Simulation summary

Experimentally, AgSbTe2 (rocksalt (B1), disordered Ag/Sb, Fm-3m) has a bulk modulus of 45 GPa (powder, 300 K, high-pressure X-ray diffraction). We ran r²SCAN on rhombohedral silver antimony telluride and found that its bulk modulus B0 is 52 GPa.
When NbCa2O4 (Pbam) is calculated with r2SCAN+rVV10, the bulk modulus B0 is 137 GPa.
We ran r2SCAN+D4 on As4Se2S (R-3m) and found that its bulk modulus B0 is 34 GPa.
When ordered ZnGe0.5Si0.5P2 (I-4) is calculated with r2SCAN+rVV10, the bulk modulus B0 is 91 GPa.
We ran r²SCAN on Co2Zr6N (P21/c) and found that its bulk modulus B0 is 131 GPa.
We ran r²SCAN on Ga4Al2O9 (P-3c1) and found that its bulk modulus B0 is 242 GPa.
We ran GGA-PBEsol on Ti2Ni3Si (P63/mmc) and found that its bulk modulus B0 is 203 GPa.
When Sc5Co (C2/m) is calculated with r²SCAN, the bulk modulus B0 is 61 GPa.
We ran r²SCAN on CoNi6Cu (R-3m) and found that its bulk modulus B0 is 208 GPa.
When TlPb4Se5 (I4/mmm) is calculated with r2SCAN+rVV10, the bulk modulus B0 is 52 GPa.
When Rh3Te8 (R-3) is calculated with r²SCAN, the bulk modulus B0 is 66 GPa.
When Bi (R-3m) is measured, the bulk modulus is 32.7 GPa (trigonal, single crystal, 295 K, Reuss value from single-crystal elastic constants). When rhombohedral bismuth (R-3m) is calculated with r²SCAN, the bulk modulus B0 is 29 GPa.
We ran r²SCAN on Co3Sc (Pm-3m) and found that its bulk modulus B0 is 144 GPa.
When Pd2LaP2 (I4/mmm) is calculated with r²SCAN, the bulk modulus B0 is 132 GPa.
We ran r²SCAN on Cu3Ti3O (Fd-3m) and found that its bulk modulus B0 is 168 GPa.
When Zr6N (P-31m) is calculated with r2SCAN+rVV10, the bulk modulus B0 is 114 GPa.